Computed values

compound	space group	system	functional	result	observed
B3 aluminium phosphide	-	-0.8% [110] uniaxial strain	B3LYP	computed band-gap energy 2.90 eV	unstrained AlP (F-43m): band gap 2.45 eV (300 K, indirect)
ScCuS₂	P3m1, no. 156	-2.4% [0001] uniaxial strain	DFT (PBEsol)	computed band-gap energy 0.85 eV	unstrained ScCuS2 (P3m1): band gap 2.05 eV (powder, diffuse reflection spectroscopy)
ScBi₂GaO₆	R-3, no. 148	under biaxial strain of -1% in the (0001) plane	DFT (r2SCAN)	mh* (harmonic average over directions) 1.642 m₀	-
Ge₃Hf₃N₈	P-6, no. 174	-	DFT (r2SCAN)	electron effective mass 0.33 m₀	-
ScGa₂AlO₆	R3, no. 146	-	DFT (PBEsol)	minimum optical phonon frequency ω_min at the Γ point (imaginary modes negative) 184.7 cm⁻¹	-
antimony(III) sulfide	-	two-dimensional structure, in-plane εxx = εyy = -2%	DFT (PBE)	strain-induced change in total energy 4.451 meV per atom; avg. in-plane σ2D (tension > 0) -1.085 N/m	-
Hg4S2SeTe	P3m1	P3m1 order with 20% unlike pairs	PBE+D3	cell volume per atom 29.6 Å^3/atom	-
alpha-gallia	R-3c, no. 167	at 6 GPa	HSE06@PBE	computed band-gap energy 4.76 eV	Ga2O3 (α, corundum, R-3c) at ambient pressure: band gap 5.1 eV